formula, symmetry, functional, remark, atomic volume [Å3/atom], experimental value
thenardite-type Cd₂SiO₄, -, GGA-PBEsol, -, 12.5, -
Pd₂PtGe₂, No. 36, SevenNet-l3i5 (machine-learned potential), -, 16.2, -
ZrAgAl, No. 63, GGA-PBEsol, -, 18.0, -
Ba₂AuP, No. 160, r2SCAN meta-GGA, -, 36.9, -
V₂Sn, No. 139, MACE-MPA-0 (machine-learned potential), -, 16.0, -
Ca₂Ge₃O₈, No. 12, r2SCAN meta-GGA, -, 11.6, -
ordered Rb₀.₅K₀.₅NaSe, No. 99, optB88-vdW, -, 29.7, -
PdPtSi₂, No. 31, HSE06 hybrid DFT, -, 14.8, -
Lu₅ScRu₄Al₂, No. 139, r2SCAN meta-GGA, -, 19.2, -
WSTe, No. 6, HSE06+D3, -, 21.5, -
Sc2GeTe, P63/mmc, GGA-PBEsol, -, 22.4, -
BaAu₂SiSe₄, No. 23, HSE06 hybrid DFT, -, 28.1, -
millerite (NiS), No. 160, PET-OMat-S (machine-learned potential), -, 13.8, volume = 13.96 Å³/atom (diffraction)
Pd₄Mn₅PtNi₄, No. 38, GGA-PBEsol, not the ground state, 13.2, -
Ti₂Cu₃Ga, No. 10, PET-OMat-S (machine-learned potential), -, 14.2, -
CsNaZnS₂, No. 15, HSE06 hybrid DFT, -, 26.7, -